Computed values

Crystal & Symmetry & Case & Functional & Remark & Result & experiment \\
\hline
MgZn5 & P-62m & on the lattice of AuZn5 & r2SCAN meta-GGA & - & D(E) averaged from about 0.2 eV below to about 0.2 eV above E$_{F}$ 0.231 states/eV per atom & - \\
Mn$_{4}$GeC$_{2}$As & P$\bar{6}$m2, #187 & - & DFT-LDA & - & D(E) averaged from about 0.2 eV below to about 0.2 eV above E$_{F}$ 0.791 states/eV per atom; spin polarization near the Fermi level -5.83 %; largest atomic spin magnetic moment 1.412 μB; magnetocrystalline anisotropy energy E$_{MCA}$ (positive favors an easy axis) -0.015 meV/atom; K$_{MCA}$ (> 0 for an easy axis) -0.235 MJ/m³; M$_{orb}$ for the most magnetic atomic species 0.001 μB & - \\
L10 FeAu & - & - & rSCAN & - & D(E) averaged from about 0.2 eV below to about 0.2 eV above E$_{F}$ 0.564 states/eV per atom; spin polarization near the Fermi level -56.44 %; largest atomic spin magnetic moment 3.112 μB & FeAu (P4/mmm): ordered moment = 2.5 μB (film, for Fe) \\
ScZrP$_{2}$ & P4/mmm, #123 & - & TPSS & - & D(E) averaged from about 0.2 eV below to about 0.2 eV above E$_{F}$ 0.336 states/eV per atom; Fermi velocity averaged over the Fermi surface 7.167 10⁵ m/s & - \\
Re$_{2}$GaC & P6$_{3}$/mmc, #194 & - & DFT-LDA & - & D(E) averaged from about 0.2 eV below to about 0.2 eV above E$_{F}$ 0.823 states/eV per atom & - \\
Sc4PtCo2Ga & R-3m & - & DFT (PBEsol) & - & D(E) averaged from about 0.2 eV below to about 0.2 eV above E$_{F}$ 0.506 states/eV per atom; spin polarization near the Fermi level 11.51 %; Voigt–Reuss–Hill shear modulus 50.51 GPa; polycrystalline Young's modulus (Hill) 132.7 GPa; elastic modulus C$_{11}$ 192.2 GPa; elastic modulus C$_{12}$ 87.05 GPa & - \\
Cr-Fe-Pt compound CrFePt₆ & P4/mmm, #123 & -1.6% equibiaxial strain in (110) & DFT (PBEsol) & - & D(E) averaged from about 0.2 eV below to about 0.2 eV above E$_{F}$ 1.244 states/eV per atom; spin polarization near the Fermi level 25.50 %; largest atomic spin magnetic moment 3.219 μB; ΔE vs. the undeformed cell 8.469 meV/atom; avg. in-plane stress (+ = tension) -6.008 GPa & - \\
Au$_{2}$InBi$_{3}$ & Amm2, #38 & - & DFT (PBEsol) & - & D(E) averaged from about 0.2 eV below to about 0.2 eV above E$_{F}$ 0.480 states/eV per atom & - \\
Ru$_{4}$Cu & I4/m, #87 & - & MS-B86bl & - & D(E) averaged from about 0.2 eV below to about 0.2 eV above E$_{F}$ 1.211 states/eV per atom & - \\
AlB2-type chromium diboride & - & - & HSE06 hybrid DFT & - & D(E) averaged from about 0.2 eV below to about 0.2 eV above E$_{F}$ 0.173 states/eV per atom; spin polarization near the Fermi level 6.39 %; Voigt–Reuss–Hill shear modulus 213.5 GPa; polycrystalline Young's modulus (Hill) 489.6 GPa; elastic modulus C$_{11}$ 644.8 GPa; elastic modulus C$_{12}$ 97.55 GPa & shear modulus = 175 GPa (single crystal, 300 K, rectangular parallelepiped resonance), Young's modulus = 540 GPa, C11 = 583.7 GPa (single crystal, 300 K, rectangular parallelepiped resonance), C12 = 117.3 GPa (single crystal, 300 K, rectangular parallelepiped resonance) \\
LuGa$_{2}$Al$_{2}$ & I4/mmm, #139 & - & DFT-LDA & - & D(E) averaged from about 0.2 eV below to about 0.2 eV above E$_{F}$ 0.389 states/eV per atom & - \\
Sc$_{4}$ZnC$_{2}$Pb & P$\bar{6}$m2, #187 & - & r²SCAN-L & - & D(E) averaged from about 0.2 eV below to about 0.2 eV above E$_{F}$ 0.710 states/eV per atom & - \\
NiCo6Ge & P-6m2 & - & r2SCAN meta-GGA & - & D(E) averaged from about 0.2 eV below to about 0.2 eV above E$_{F}$ 0.793 states/eV per atom; spin polarization near the Fermi level -60.29 %; largest atomic spin magnetic moment 1.823 μB & - \\
Ti$_{2}$Ir$_{5}$Mn & Amm2, #38 & - & DFT (PBEsol) & - & D(E) averaged from about 0.2 eV below to about 0.2 eV above E$_{F}$ 0.850 states/eV per atom; spin polarization near the Fermi level -8.23 %; largest atomic spin magnetic moment 2.636 μB & - \\
CuAuNiSn$_{2}$ & P3m1, #156 & fixed CuAuAgSn$_{2}$ cell & AM05 & - & D(E) averaged from about 0.2 eV below to about 0.2 eV above E$_{F}$ 0.402 states/eV per atom & - \\
Mg$_{3}$La$_{3}$CoPd$_{2}$ & P$\bar{6}$2m, #189 & - & DFT (PBEsol) & - & D(E) averaged from about 0.2 eV below to about 0.2 eV above E$_{F}$ 0.773 states/eV per atom & - \\
Ir$_{7}$In & Fm$\bar{3}$m, #225 & - & HSE06 hybrid DFT & doubtful & D(E) averaged from about 0.2 eV below to about 0.2 eV above E$_{F}$ 0.701 states/eV per atom & - \\
tetragonal CrB & I41/amd & at 5 GPa & DFT (PBEsol) & - & D(E) averaged from about 0.2 eV below to about 0.2 eV above E$_{F}$ 0.515 states/eV per atom & - \\
Cu$_{3}$Al & P6$_{3}$/mmc, #194 & under biaxial strain of -2.25% in the (10$\bar{1}$0) plane & vdW-DF-cx & - & D(E) averaged from about 0.2 eV below to about 0.2 eV above E$_{F}$ 0.302 states/eV per atom & - \\
BaAu$_{3}$Cu$_{2}$ & P6/mmm, #191 & - & PBEsol+SOC & - & D(E) averaged from about 0.2 eV below to about 0.2 eV above E$_{F}$ 0.471 states/eV per atom & - \\
Sr3RuO6 & C2/m & - & WC & - & D(E) averaged from about 0.2 eV below to about 0.2 eV above E$_{F}$ 0.486 states/eV per atom; spin polarization near the Fermi level 93.90 %; largest atomic spin magnetic moment 1.220 μB & - \\
Cu$_{3}$Ga & Pm$\bar{3}$m, #221 & - & DFT-LDA & - & D(E) averaged from about 0.2 eV below to about 0.2 eV above E$_{F}$ 0.291 states/eV per atom; Fermi velocity averaged over the Fermi surface 10.78 10⁵ m/s & - \\
Ni$_{2}$AuSn$_{4}$ & R$\bar{3}$m, #166 & - & DFT-LDA & - & D(E) averaged from about 0.2 eV below to about 0.2 eV above E$_{F}$ 0.383 states/eV per atom & - \\
Ta5Mn4Ni & P4/mmm & - & r²SCAN-L & - & D(E) averaged from about 0.2 eV below to about 0.2 eV above E$_{F}$ 0.592 states/eV per atom & - \\